Simulation summary

## galena (lead sulfide) (Fm-3m), +3% uniaxial strain along [110]
GW (G₀W₀@LDA) results
calculated band-gap energy: 0.69 eV
experimental value: unstrained PbS (Fm-3m): band gap = 0.41 eV (direct)

## β-gallium(II) sulfide, -0.75% uniaxial strain along [1-100]
HSE06@PBE results
calculated band-gap energy: 2.21 eV
experimental value: unstrained GaS (beta, hexagonal layered, P63/mmc): band gap = 2.62 eV (single crystal, 10 K, optical transmission)

## rhombohedral P2MnFeO6 (R3m)
DFT (PBEsol) results
remark: doubtful: the gap is so narrow that the bands may be crossed or inverted
calculated band-gap energy: 0.14 eV

## monoclinic ordered W0.5Mo0.5O3 (Pm), -2.4% uniaxial strain along [010]
rev-vdW-DF2 results
calculated band-gap energy: 1.69 eV

## orthorhombic ordered In0.5Ga0.5P0.5As0.5 (Pmm2), -1.2% uniaxial strain along [010]
GW (G₀W₀@PBE) results
calculated band-gap energy: 0.70 eV

## orthorhombic B8N7As (Fmm2)
GLLB-SC results
calculated band-gap energy: 3.33 eV

## orthorhombic intermetallic AlCu3 (Pmm2)
rSCAN results
calculated band-gap energy: 0.00 eV

## trigonal MoSTe (P-3m1), -1.5% biaxial strain in the (0001) plane
PW91 results
remark: doubtful: the gap is so narrow that the bands may be crossed or inverted
calculated band-gap energy: 0.02 eV

## trigonal ordered GaTe0.5Se0.5 (P3m1)
PBE0@PBE results
calculated band-gap energy: 1.79 eV
experimental value: GaTe0.5Se0.5 (alloy, monoclinic, C2/m): band gap = 1.8 eV (nanostructure, photoluminescence)

## tetragonal ordered Zr0.5Ti0.5O2 (P-4m2)
r2SCAN+rVV10 results
calculated band-gap energy: 2.82 eV
experimental value: Zr0.5Ti0.5O2 (alloy, Pbcn): band gap = 3.65 eV (diffuse reflectance at room temperature)

## cubic BaTiO3 (Pm-3m)
TASK results
calculated band-gap energy: 2.45 eV
experimental value: band gap = 3.41 eV (thermal gap from high-temperature equilibrium conductivity (above 600 C), conductivity minimum vs PO2)

## rhombohedral ordered Mg0.75Zn0.25O (R-3m)
DFT (PBE) results
calculated band-gap energy: 3.12 eV